DFT results

Compound	Space group	Case	Theory	Remark	Highest zone-center phonon [cm-1]	expt.
InAgCu2Sn8	I4/mmm	-	MACE-MPA-0 (machine-learned potential)	without LO-TO splitting	126	-
FeIr2Rh	I-4m2	at 4 GPa	hybrid DFT (HSE06)	without LO-TO splitting	228	-
CuAlTe2	I-42d	(100) biaxial strain, ε = +3%	DFT (r2SCAN)	without LO-TO splitting	313	-
GaN	R3m	-	DFT-PBEsol	without LO-TO splitting	703	GaN (F-43m): highest zone-centre phonon 552 cm⁻¹
Cu5Si	R32	-	MACE-MPA-0 (machine-learned potential)	without LO-TO splitting	273	-
Cs2PbCl2At2	I4/mmm	at 3 GPa	DFT (r2SCAN)	without LO-TO splitting	187	-
Sn6SiC	P3m1	+1.5% (0001) biaxial strain, out-of-plane dimension fixed	DFT (r2SCAN)	without LO-TO splitting	525	-
SnHfO3	R3m	-	DFT (LDA)	without LO-TO splitting	612	-
Ga2AlB3N2P4	Cm	-	DFT-PBEsol	without LO-TO splitting	919	-
In5As4Sb	R3m	at 2 GPa	GFN1-xTB (tight binding)	without LO-TO splitting	247	-
Na2PdH6	Fm-3m	[001] axis strained uniaxially by +1%	r²SCAN+D3(BJ)	without LO-TO splitting	2012	-
SrGaN	P4/nmm	-	optB88-vdW	without LO-TO splitting	658	-
Zr6InGa	Pm-3	-	DFT-PBEsol	without LO-TO splitting	242	-
TlScCdF6	P312	on the lattice of CsScCdF6	DFT-PBEsol	without LO-TO splitting	459	-
A15 V3Au	-	-	BLYP	without LO-TO splitting	217	-
BeZn3S2Se2	Cmm2	(001) biaxial strain, ε = +1%	DFT (r2SCAN)	without LO-TO splitting	463	-
KHCl2	R-3m	-	PET-MAD-S 1.6 (machine-learned potential)	without LO-TO splitting	858	-
post-perovskite MgGeO3	Cmcm	+1.5% uniaxial strain along [010]	DFT-PBEsol	without LO-TO splitting	724	unstrained MgGeO3 (R-3): highest zone-centre phonon 719 cm⁻¹ (powder, 293 K, Raman spectroscopy)
TaS2H	R3m	-	r²SCAN+D3(BJ)	without LO-TO splitting	1471	-
Mn2Fe2PdPt	P2/m	-	MACE-MPA-0 (machine-learned potential)	not the ground state; without LO-TO splitting	231	-
ScAgCd2	Fm-3m	-	DFT (r2SCAN)	without LO-TO splitting	209	-
Cd3Sn3Se5Te	P3m1	-	PET-MAD-S 1.6 (machine-learned potential)	without LO-TO splitting	184	-
MgIrRhAl	F-43m	-	DFT-PBEsol	without LO-TO splitting	357	-
Au3TaSeTe3	R3m	-	optB88-vdW	without LO-TO splitting	229	-